DFT results

Q: What does r²SCAN+rVV10 give for KCd6ScTe8 (P-3m1)?
A: The enthalpy of formation is -0.73 eV per atom.

Task: estimate the Boltzmann equation in the hybrid HSE06 result for LaZnAlP2O (P63mc).
Answer: coherence (tunnelling) conductivity normalised to total κ_L at 300 K (HSE06 + BTE) 1.05 %, κ_L,max/κ_L,min at 300 K (HSE06, BTE) 1.67, lattice thermal conductivity along the least conductive direction at 300 K (BTE, HSE06) 6.52 W/m·K, phonon ⟨Γ/ω⟩ at 300 K (HSE06, BTE) 1.41 % and HSE06 lattice thermal conductivity κ_lat at 300 K, averaged over x, y and z 9.4 W/m·K

Task: estimate the r2SCAN result for Mn3As2 (Ibam).
Answer: largest local moment 4.01 μB, volume magnetization μ_0M 0.00 T and ferromagnetic stabilization energy relative to the lowest competing magnetic order -426.7 meV per magnetic atom
As measured, Mn3As2 (C2/m) has an ordered moment of 4.48 μB (for Mn, give or take 0.13, the largest of four Mn sites, at 3 K, by neutron diffraction, on a powder) and a net moment of 0.198 μB/atom (in a field of 10 kOe, at a low temperature, by magnetometry, on a powder).

Task: estimate the optB86b-vdW result for Rb5O (P-6).
Answer: computed bandgap 0.00 eV

Task: estimate the r2SCAN result for Hf6WO6N6 (R-3).
Answer: bulk modulus B_0 244 GPa

Task: estimate the r2SCAN result for FeTe2 (Pa-3).
Answer: largest local moment 3.18 μB, volume magnetization μ_0M 0.00 T, magnitude of the spin polarisation of the Fermi-level density of states 0.00 % and ferromagnetic stabilization energy relative to the lowest competing magnetic order -66 meV per magnetic atom

Q: What does r²SCAN+rVV10 with the gap of HSE06, with independent particles give for CsRbCd3Te4 (Ima2)?
A: The extinction coefficient κ of the film at a wavelength of 248 nm is 1.80 and the film refractive index at 248 nm is 2.47.

Q: What does r2SCAN give for Cs3MnH5 (I4/mcm)?
A: The atomic volume is 24.2 Å³ per atom.

Task: estimate the r2SCAN result for ZnBi2 (P41212).
Answer: net spin moment 0.00 μB per atom

Task: estimate the r2SCAN result for PbSc2Te3Se (Pnma).
Answer: atomic volume 29.5 Å³ per atom

Task: estimate the r2SCAN result for Re3Ru2OsB9 (R3m).
Answer: shear modulus 208 GPa and Young's modulus of elasticity 519 GPa

Task: estimate the r²SCAN+rVV10 result for pentlandite Co9S8.
Answer: enthalpy of formation -0.45 eV per atom
In experiments on it, the formation enthalpy is -820 kJ/mol.

Q: What does Boltzmann equation in r²SCAN give for ZnIr2Se4 (Fd-3m) (temperature: 300)?
A: The average lattice thermal conductivity at 300 K (r2SCAN) is 17.0 W/m·K, the κ_lat along the lowest-conductivity axis (T = 300 K, BTE, r²SCAN) is 17.03 W/m·K, the ratio of largest to smallest principal lattice thermal conductivity at 300 K from the phonon Boltzmann equation at the r²SCAN level is 1.00, the mean relative phonon linewidth at 300 K (BTE, r2SCAN) is 0.99 % and the fraction of the phonon thermal conductivity carried by interband tunneling at 300 K (r2SCAN BTE) is 1.10 %.

Task: estimate the r²SCAN with independent particles and HSE06's gap, where absorption reaches 1 per μm result for wurtzite GaN (P63mc).
Answer: E(α = 1 μm⁻¹) 3.23 eV

Q: What does PBEsol give for Mn5Ni2Bi4 (F-43m)?
A: The electrical resistivity due to phonon scattering at 300 K along the least resistive direction is 111.32 μΩ cm, the average phonon-limited current spin polarization is 79 %, the magnitude of the mean phonon-limited current spin polarization is 79 % and the largest phonon-limited transport spin polarisation along any direction is 79 %.

Task: estimate the r2SCAN result for AlAsO4 (I41md).
Answer: electronic part of the relative permittivity at the r²SCAN level 3.88